We ran DD-RSH-CAM on a substitutional As impurity at the S site in Be2 S1 Te1 (space group I$\bar{4}$2d) (1 in 8) and found that its calculated largest eigenvalue gap in the neighborhood of the Fermi level is 1.806 eV, its calculated highest occupied to lowest unoccupied eigenvalue gap is 0.000 eV and its maximum site-projected spin moment is 0.268 μB. We ran B3LYP on a substitutional S impurity at the O site (site 2 of 4) in Ga2 Ge1 O5 (space group Pnnm) (1 in 20) and found that its calculated largest eigenvalue gap in the neighborhood of the Fermi level is 3.982 eV and its calculated highest occupied to lowest unoccupied eigenvalue gap is 3.982 eV. When Na2CaZn2O4 (space group C2/m) is calculated with vdW-DF2, the calculated largest eigenvalue gap in the neighborhood of the Fermi level is 1.990 eV and the calculated highest occupied to lowest unoccupied eigenvalue gap is 1.990 eV. When a substitutional Zn impurity at the Cu site in Al1 Cl4 Cu1 (space group I$\bar{4}$) (12.5% Zn) is calculated with DD-r²SCANH (remark: doubtful), the calculated largest eigenvalue gap in the neighborhood of the Fermi level is 3.430 eV. Experiment gives undoped Al1 Cl4 Cu1 (P-42c) an optical gap of 4.39 eV (powder, diffuse reflectance).